Simulation summary

rock-salt lithium bromide, pressure: 10 GPa / PET-OMAD-S (machine-learned potential) / longitudinal sound velocity vl (polycrystalline): 5.236 km s⁻¹ / speed of sound (shear waves, polycrystal): 2.785 km s⁻¹ / elastic Debye temperature θD: 367.8 K [expt.: LiBr (Fm-3m) at ambient pressure: longitudinal speed of sound 3.621 km/s (isotropic speed), Debye temperature 340 K (from measurements near half the Debye temperature); LiBr (NaCl structure, Fm-3m) at ambient pressure: transverse speed of sound 2.072 km/s (polycrystal, derived from elastic constants and density, VRH average)]